Calculated properties

formula & space group & system & experiment & functional & remark & result \\
\hline
zinc-blende GaN & F$\bar{4}$3m & under 4.5 GPa pressure & GaN (cubic, F-43m) at ambient pressure: band gap 3.23 eV (300 K) & r2SCAN+D3(BJ) & - & calculated minimum direct energy gap 2.341 eV \\
Nb$_2$WCrN$_4$ & Amm2 & biaxially strained by +2% in the (001) plane, cell otherwise fixed & - & DFT-PBEsol & - & magnetic moment per atom 0.20 μ_B/atom \\
Mo2S3Te & - & sheet, -3% biaxial strain in its plane & - & DFT-r2SCAN & - & CBM depth below vacuum 3.89 eV \\
CuV2O6 & C2/m & - & - & DFT-PBE & doubtful & harmonic mean of the directional hole effective masses 2.404 m_e \\
Pb$_2$ZrTiO$_6$ & Pmm2 & +1% equibiaxial strain in (001) & - & DFT (LDA) & - & calculated band gap 2.22 eV \\
In$_2$AlP$_2$As & P3m1 & - & - & DFT-PBE & - & V/N 25.4 Å³ per atom \\
WRu4Ir & Amm2 & -2.4% uniaxial strain along [100] & - & PET-OMat-S (machine-learned potential) & - & V/N 14.1 Å³ per atom \\
MoSnTe$_4$ & P2/m & - & - & rev-vdW-DF2 & - & heat of formation -0.08 eV atom⁻¹ \\
wurtzite GaAs & P6$_3$mc & +2% equibiaxial strain in (10$\bar{1}$0) & GaAs (P63mc): highest zone-centre phonon 267 cm⁻¹ (nanostructure, Raman scattering at room temperature) & GFN1-xTB (tight binding) & without LO-TO splitting & maximum zone-center phonon frequency (no LO-TO splitting) 212 cm⁻¹ \\
Cr$_3$MnSe$_4$ & P2/m & uniaxial strain ∥ [100]: +1.2% & - & DFT-PBEsol & - & magnetic moment per atom 0.09 μ_B/atom \\
β-Ti & - & - & - & DFT-r2SCAN & - & electronic DOS in a window of about ±0.2 eV centered on the Fermi energy 2.219 states/eV per atom; mean Fermi speed 3.019 10⁵ m/s \\
CaCu$_5$ & P6/mmm & +1% equibiaxial strain in (11$\bar{2}$0) & - & DFT-PBEsol & - & electronic DOS in a window of about ±0.2 eV centered on the Fermi energy 0.427 states/eV per atom; strain energy 0.993 meV atom⁻¹ \\
LiTaO$_3$ & Pnma & - & LiTaO3 (hexagonal, R3c): formation enthalpy -1419.2 kJ/mol (298 K) & DFT-PBE & doubtful: it includes the strain energy of another functional's geometry & heat of formation -2.60 eV atom⁻¹ \\
Zr6TiGeO16 & C2 & - & - & DFT-PBEsol & - & calculated band gap 3.56 eV \\
PbSi$_5$C$_5$Sn & P3m1 & - & - & DFT-PBE & doubtful: it includes the strain energy of another functional's geometry & heat of formation -0.05 eV atom⁻¹ \\
Pt$_2$CoNiAl$_4$ & P4/mmm & - & - & DFT-r2SCAN & - & electronic DOS in a window of about ±0.2 eV centered on the Fermi energy 0.385 states/eV per atom \\
Tl$_2$SiBrI$_5$ & I4mm & - & - & DFT (LDA) & - & V/N 32.3 Å³ per atom \\
WO$_3$ & Pm$\bar{3}$m & - & - & rev-vdW-DF2 & without LO-TO splitting & maximum zone-center phonon frequency (no LO-TO splitting) 582 cm⁻¹ \\
LiCuHBr & P3m1 & - & - & DFT-PBEsol & - & electron band mass 0.33 m_e \\
Mg$_4$Zn$_3$O$_7$ & R$\bar{3}$m & uniaxial strain ∥ [0001]: +2.25% & - & DFT-PBEsol & - & a 2.988 angstrom; cell parameter along the c axis 52.32 angstrom; density 4.991 g/cc; nearest-neighbor distance averaged over all atoms 2.118 angstrom; minimum distance from O to its nearest neighbors 2.107 angstrom; maximum first-shell bond length around oxygen 2.151 angstrom \\
GeSi$_2$N$_4$ & Pm & +1% equibiaxial strain in (001) & - & DFT-PBEsol & - & calculated band gap 3.16 eV \\
MgPb$_4$Se$_2$Te$_3$ & I$\bar{4}$m2 & - & - & DFT-PBEsol & - & electron band mass 0.55 m_e \\
Cr2Ag10Al3 & Immm & - & - & DFT-PBE & - & V/N 17.0 Å³ per atom \\
HfWN$_2$ & P$\bar{6}$ & - & - & PET-MAD-S 1.6 (machine-learned potential) & - & bulk modulus 283 GPa \\